First-principles data

PBE gives the W_Hf defect (site 3 of 3) in Hf5N6Zr in No. 187 (6.67% W-doped) a lattice parameter a of 3.143 Å, a c lattice constant of 16.42 Å, a doped-site bond distance d_avg, averaged over the 6 nearest neighbours of 2.230 Å and a change in average atomic volume of -0.947 %.
PBE predicts that Cd4Hg2STe5 in No. 156 has a lattice parameter a of 4.605 Å and a c lattice constant of 22.52 Å.
PBE+D3(BJ) gives PdS6Ta2 in No. 12 a lattice parameter a of 11.58 Å, a b-axis lattice constant of 3.247 Å and a c lattice constant of 9.850 Å. Experiment gives it a = 11.787, b = 3.272, c = 9.971 Å (diffraction, on the paper's own axes).
rev-vdW-DF2 gives As substituting for Se in Janus SnSSe in P3m1 (11.1% As) a lattice parameter a of 3.781 Å, a c lattice constant of 5.889 Å, a doped-site bond distance d_avg, averaged over the 3 nearest neighbours of 2.729 Å and a change in average atomic volume of -1.342 %.
PBEsol gives the Ni_Ag defect in AgAl2LiPd4 in No. 166 (1-in-4 replacement) a lattice parameter a of 4.268 Å, a c lattice constant of 21.03 Å, a doped-site bond distance d_avg, averaged over the 14 nearest neighbours of 2.771 Å and a change in average atomic volume of -1.502 %.
PBE predicts that ordered Sn0.4Si0.6C in No. 156 has a lattice parameter a of 3.297 Å, a c lattice constant of 13.60 Å, a density of 4.953 g/cm3, an average nearest-neighbor distance of 1.963 Å and a C–neighbour distance averaged over the 4 closest atoms of 2.029 Å.
r2SCAN predicts that AgCuSn in No. 139 has a lattice parameter a of 4.184 Å and a c lattice constant of 12.63 Å.
PBE predicts that the Cd_In defect in In2N5Y3 in No. 166 (1-in-6 replacement) has a lattice parameter a of 3.460 Å, a c lattice constant of 40.78 Å, a doped-site bond distance d_avg, averaged over the 6 nearest neighbours of 2.478 Å and a change in average atomic volume of 0.515 %.
PBE predicts that the Al_Ge defect (site 2 of 2) in 4H-Ge (1-in-32 replacement) has a lattice parameter a of 4.069 Å, a c lattice constant of 13.39 Å, a doped-site bond distance d_avg, averaged over the 4 nearest neighbours of 2.485 Å and a change in average atomic volume of 0.100 %.
PBE predicts that MgO in No. 225 has a lattice parameter a of 4.254 Å, a density of 3.478 g/cm3, an average nearest-neighbor distance of 2.127 Å and a Mg–neighbour distance averaged over the 6 closest atoms of 2.127 Å. Experimentally, it has a = 4.22 Å (rock salt, powder XRD) and a density of 3.581 g/cm³ (halite structure, calculated from X-ray cell).
r2SCAN predicts that Te substituting for As (site 2 of 3) in Ga5AlP3As3 in Pm (1 in 6) has a lattice parameter a of 6.912 Å, a b-axis lattice constant of 3.966 Å, a c lattice constant of 9.691 Å, a doped-site bond distance d_avg, averaged over the 4 nearest neighbours of 2.676 Å and a change in average atomic volume of 2.963 %.
r2SCAN gives the Pb_Al defect (site 2 of 4) in ordered AlAs0.875Sb0.125 in No. 5 (1-in-16 replacement) a lattice parameter a of 12.95 Å, a b-axis lattice constant of 5.787 Å, a c lattice constant of 11.57 Å, a doped-site bond distance d_avg, averaged over the 4 nearest neighbours of 2.812 Å and a change in average atomic volume of 2.375 %.